First-principles data

crystal, space group, case, lab value, functional, remark, result
cubic rubidium sodium iridium oxide Rb2NaIrO6, No. 225, -, -, r²SCAN, -, mean electron mass 1.05 m_e
Rb2SF4Br2, I4/mmm, -, -, PBEsol, doubtful, hole mass (harmonic mean over directions) 0.542 m_e
Cs3TeO4Cl, P-43m, -, -, PBEsol, -, mean electron mass 0.70 m_e
half-Heusler TaRhSn, -, -, -, PET-MAD-S 1.6+D3(BJ) (machine-learned potential), without LO-TO splitting, top optical phonon 238 cm-1
MgAl4As4Se, R3m, -, -, r²SCAN, -, computed band gap 1.73 eV
tetragonal strontium yttrium oxide Sr3Y2O6, No. 139, at the lattice parameters of Sr3Sc2O6, -, HSE06, -, computed smallest direct gap 4.741 eV
trigonal SeP2O6F2, No. 147, -, -, HSE06+D3, -, lowest optical phonon at the zone centre (negative if imaginary) -82.71 cm⁻¹
CsHF2, R-3m, -, -, LDA, -, mean electronic relative permittivity 1.848; long-wavelength refractive index (mean over directions) 1.359; birefringence (extraordinary less ordinary index) 0.014
orthorhombic CTe2, No. 72, -, -, PET-OMAD-S+D3(BJ) (machine-learned potential), doubtful: it relaxed to a cell whose proportions differ from the given one's by over 8%, volume 25.7 Å³/atom
tetragonal Rh-Cu-Zn compound RhCu2Zn4, No. 139, -, -, r²SCAN, -, computed band gap 0.00 eV
tetragonal Cu-Au-In compound CuAu2In, No. 123, -, -, PET-OMat-S (machine-learned potential), -, elastic constant C44 29.48 GPa; Poisson's ratio (Hill average) 0.412; longitudinal speed of sound in a polycrystal 3.089 km/s; transverse speed of sound in a polycrystal 1.194 km/s; elastic Debye temperature 155.4 K
hexagonal Sr-Pd compound SrPd5, No. 191, -, -, HSE06, -, density of states within about 0.4 eV of the Fermi level 0.606 states/eV per atom; highest zone-centre vibration of the computed cell 235.7 cm⁻¹
tetragonal Zn5S3Te2, No. 119, -, -, PET-MAD-S 1.6 (machine-learned potential), -, lowest optical phonon at the zone centre (negative if imaginary) 47.82 cm⁻¹; mean lattice thermal conductivity at 300 K 9.851 W/(m K); lattice thermal conductivity across the c axis at 300 K 11.71 W/(m K); mean lattice thermal conductivity at 300 K with a single isotope of each element 10.22 W/(m K)
monoclinic rubidium lanthanum bromide Rb3LaBr6, No. 12, at the lattice parameters of Rb3LaCl6, -, r²SCAN, -, lowest optical phonon at the zone centre (negative if imaginary) -33.51 cm⁻¹; mean electronic relative permittivity 2.812; long-wavelength refractive index (mean over directions) 1.677
hexagonal Ta-Al compound Ta2Al, No. 194, -, -, PBEsol, -, lowest optical phonon at the zone centre (negative if imaginary) 24.53 cm⁻¹
B20 NiSi, P213, -, NiSi (Pnma): density = 5.93 g/cm³, r²SCAN, -, lattice constant a 4.465 Å; density 6.476 g/cm³; mean distance to the nearest neighbour 2.334 Å; shortest distance from Ni to its first shell of neighbours 2.334 Å; longest distance from Ni to its first shell of neighbours 2.419 Å
trigonal Co-Pd-Ag-In compound CoPdAg2In, No. 156, -, -, PBEsol, -, net moment 0.38 μB/atom
tetragonal lanthanum nickel silicide LaNi2Si2, No. 139, -, "a = 4.112, c = 9.712 Å (polycrystal, Guinier powder X-ray diffraction)", PBEsol, -, density 6.538 g/cm³; mean distance to the nearest neighbour 2.486 Å; lattice constant a 4.066 Å; lattice constant c 9.601 Å; mean distance from the La site to its 16 nearest neighbours 3.146 Å
La6AsP2Sb3, C2/m, -, -, rev-vdW-DF2, -, density of states within about 0.4 eV of the Fermi level 0.221 states/eV per atom; energy of mixing from La2AsSb and La2PSb in the R-3m structure 1.145 meV/atom
rhombohedral Sc3AsSe3Te3, No. 160, -, -, BEEF-vdW, -, computed smallest direct gap 0.879 eV
monoclinic cadmium zinc tungsten oxide CdZn3W4O16, No. 3, -, -, r²SCAN, -, lowest optical phonon at the zone centre (negative if imaginary) 69.26 cm⁻¹; mean electronic relative permittivity 4.803; long-wavelength refractive index (mean over directions) 2.192
tetragonal silver copper aluminum selenide AgCuAl2Se4, No. 121, -, -, PBEsol, -, elastic constant C13 57.89 GPa; elastic constant C33 87.40 GPa; elastic constant C44 29.08 GPa; Poisson's ratio (Hill average) 0.352; longitudinal speed of sound in a polycrystal 4.442 km/s; transverse speed of sound in a polycrystal 2.120 km/s
trigonal Zn2Hg4Se5Te, No. 156, "(10-10) biaxial strain, ε = +3%", -, PBEsol, without LO-TO splitting, top optical phonon 204 cm-1
hexagonal Zr-Pt-Pd-Al compound Zr3PtPd2Al3, No. 189, -, -, r²SCAN, -, resistivity from phonons at 300 K (in the basal plane) 170.0 μΩ cm; resistivity from phonons at 300 K (along c) 55.31 μΩ cm; electron-phonon coupling constant λ 1.089; electrons' mean free path at 300 K 2.519 nm
tetragonal Y-Ti-Cu compound YTiCu, No. 129, at the lattice parameters of YScCu, -, PBEsol, -, net moment 0.08 μB/atom
monoclinic rubidium barium cadmium oxide Rb2BaCd2O4, No. 12, -, -, PBEsol, -, mean electron mass 0.41 m_e
hexagonal silver platinum gallium germanide Ag4Pt2GaGe, No. 187, -, -, BLYP, doubtful: it includes the strain energy of another functional's geometry, energy of formation -0.08 eV/atom
trigonal VZrS3Te, No. 156, -, -, HSE06+D3(BJ), without LO-TO splitting, top optical phonon 382 cm-1
monoclinic InAl2As2Bi, No. 6, -, -, SevenNet-0+D3(BJ) (machine-learned potential), -, energy of formation -0.16 eV/atom
cubic Ca-Zn-Sn compound CaZn2Sn, No. 225, -, -, LDA (VWN)+SOC, -, density of states within about 0.2 eV of the Fermi level 0.257 states/eV per atom
rhombohedral magnesium cadmium lead oxide MgCd3Pb2O8, No. 166, -, -, PBEsol, -, elastic constant C44 28.43 GPa; Poisson's ratio (Hill average) 0.384; longitudinal speed of sound in a polycrystal 4.697 km/s; transverse speed of sound in a polycrystal 2.042 km/s; elastic Debye temperature 285.5 K
hexagonal barium nickel arsenide BaNiAs, No. 187, -, -, HSE06, -, computed band gap 0.00 eV